First-principles data

ordered Mg0.2Cd0.8O (space group I-4, no. 82) by ωB97X → calculated VBM–CBM gap 6.3 eV
YGaCO (space group R-3m, no. 166) by HSE → calculated VBM–CBM gap 1.6 eV
CuAu-ordered copper indium sulfide by HISS → calculated VBM–CBM gap 1.8 eV [experiment: CuInS2 (chalcopyrite, I-42d): band gap 1.5 eV (298 K)]
RuZn2Ga (space group P63/mmc) by PBEsol+DMFT → calculated VBM–CBM gap 0.0 eV
BaPO3 (space group R3m, no. 160) by HSE (remark: doubtful: two programs disagree under PBEsol) → calculated VBM–CBM gap 2.2 eV
SrAg5 (space group F-43m, no. 216), lattice fixed to that of CaAg5 by r²SCAN → calculated VBM–CBM gap 0.0 eV
RhAl5 (space group I4/mcm) by HSE → calculated VBM–CBM gap 0.0 eV
ordered Cd0.5Hg0.5S (space group P-4m2, no. 115) by HSE → calculated VBM–CBM gap 1.1 eV
TiRu2P2 (space group I4/mmm, no. 139), lattice fixed to that of ScRu2P2 by TM → calculated VBM–CBM gap 0.0 eV
BeHgS2 (space group Pmc21, no. 26) by HISS → calculated VBM–CBM gap 2.6 eV
GaO (gallium monoxide) (space group F-43m, no. 216) by HSE → calculated VBM–CBM gap 0.0 eV
Cs2AgBiBr6 (CABB) (space group Fm-3m, no. 225), (001) plane strained biaxially by +1.5%, remaining dimensions unchanged by M11 → calculated VBM–CBM gap 6.8 eV [experiment: unstrained Cs2AgBiBr6 (double perovskite, Fm-3m): band gap 2.19 eV]
ordered Sr0.25Ca0.75Ge (space group Cm, no. 8), under uniaxial strain of +1% in the [100] direction by HSE12s → calculated VBM–CBM gap 0.0 eV
BiSbS3 (space group Pmn21, no. 31) by HSE06+D3(BJ) → calculated VBM–CBM gap 1.8 eV
Ge4F4I3Br (space group Cm, no. 8) by vdW-DF3-opt1 → calculated VBM–CBM gap 2.3 eV
orthorhombic ruthenium diboride, +0.75% [001]/[100] shear strain by HSE → calculated VBM–CBM gap 0.0 eV [experiment: unstrained RuB2 (Pmmn): band gap 0 eV (a metal, no gap)]
Sr4SbPBr2 (space group I-4m2, no. 119) by optB88-vdW → calculated VBM–CBM gap 1.2 eV
AlAsO4 (aluminium arsenate) (space group F-43m, no. 216) by LDA+U → calculated VBM–CBM gap 4.0 eV
MgZn5Se2Te4 (space group P3m1, no. 156) by r²SCAN → calculated VBM–CBM gap 1.3 eV
MgSe2 (space group R-3m), +3.6% biaxial strain in the (0001) plane, other dimensions held by MN15-L → calculated VBM–CBM gap 1.1 eV
GeSi2 (space group I-4m2, no. 119), under uniaxial strain of -2.4% in the [001] direction by HLE16 → calculated VBM–CBM gap 1.0 eV
Sn3Ge2Si (space group Imm2, no. 44) by HSE → calculated VBM–CBM gap 0.4 eV
PbZn3TeSSe2 (space group Cm) by HSEsol → calculated VBM–CBM gap 1.8 eV
BaAuInGe2 (space group I4mm, no. 107), lattice fixed to that of BaAuAlGe2 by HSE → calculated VBM–CBM gap 0.0 eV
CdZn4STe4 (space group I-4, no. 82) by AM05 → calculated VBM–CBM gap 1.2 eV
HgPbS2 (space group P-4m2, no. 115), at 2 GPa by r²SCAN → calculated VBM–CBM gap 0.7 eV
Ba2CdB2O6 (space group C2/m), +2% uniaxial strain along [010] by GW (G0W0@HSE06) → calculated VBM–CBM gap 5.9 eV
In3AlP3As (space group Cm) by PBE0 → calculated VBM–CBM gap 2.3 eV
Mg2Cd4SeSTe4 (space group C2) by HSE → calculated VBM–CBM gap 1.3 eV
ordered Ba0.8Ca0.2Te (space group I4/mmm, no. 139), lattice fixed to that of Sr4CaTe5 by GGA-PBEsol → calculated VBM–CBM gap 1.0 eV
ZrRuZnIn (space group F-43m, no. 216), lattice fixed to that of ZrCoZnIn by HSE → calculated VBM–CBM gap 0.0 eV
marcasite-type osmium diantimonide by M06 → calculated VBM–CBM gap 1.6 eV [experiment: band gap 0.2 eV]